Simulation summary

Crystal & Space group & Theory & Cell volume per atom [Å³/atom] & observed \\
\hline
Na2SBr6 & R-3 & r²SCAN+rVV10 & 27 & - \\
CsTlF2 & P21/m & r²SCAN+rVV10 & 23 & - \\
Cd2B2O5 & Pnn2 & DFT (r2SCAN) & 12 & Cd2B2O5 (P1): volume = 11.68 Å³/atom (diffraction) \\
Na3NbSe4 (sodium niobium selenide) & P-43m & hybrid DFT (HSE06) & 46 & - \\
beta-palladium(II) chloride & R-3 & r²SCAN+rVV10 & 23 & PdCl2 (Pnnm): volume = 23.33 Å³/atom (diffraction) \\
Cs2ZnSiO4 & Fmm2 & r²SCANh & 21 & - \\
aluminum metaborate & C2 & hybrid DFT (HSE06) & 11 & - \\
Mn2As & P4/nmm & r²SCAN+rVV10 & 15 & volume = 14.86 Å³/atom (diffraction) \\
BaCrReO6 (barium chromium rhenium oxide) & F-43m & r²SCAN+U & 13 & - \\
Sr2TeS & R-3m & DFT (r2SCAN) & 32 & - \\
YbVO4 & F-43m & DFT (r2SCAN) & 28 & YbVO4 (I41/amd): volume = 12.87 Å³/atom (diffraction) \\
K2TiV2O8 & P-3m1 & r²SCAN+rVV10 & 17 & - \\
Sr2TiMoO6 & I4/m & r²SCAN+U & 12 & - \\
La3Ir4Si3 (lanthanum iridium silicide) & Cmcm & DFT (PBE) & 21 & - \\
NdCrS3 & Pnma & DFT (r2SCAN) & 19 & - \\
NaCaSbO3 & P63 & DFT (PBE) & 16 & - \\
ThIr2Si2 & P4/nmm & DFT (r2SCAN) & 17 & - \\
KGd2N2 (potassium gadolinium nitride) & I4/mmm & DFT (r2SCAN) & 22 & - \\
Cs4CrS4 & I-43m & DFT (PBE) & 66 & - \\
RuPd2Be2 intermetallic & I4/mmm & DFT (r2SCAN) & 12 & - \\
NaZrS2 (sodium zirconium sulfide) & R-3m & DFT (r2SCAN) & 20 & - \\
Heusler Co2FeSn & - & DFT (r2SCAN) & 13 & - \\
ZrSiO4 & I41/amd & hybrid DFT (HSE06) & 11 & volume = 10.97 Å³/atom (diffraction) \\
ScRhSi2 (scandium rhodium silicide) & Cmcm & DFT (r2SCAN) & 15 & ScRhSi2 (Pnma): volume = 15.06 Å³/atom (diffraction) \\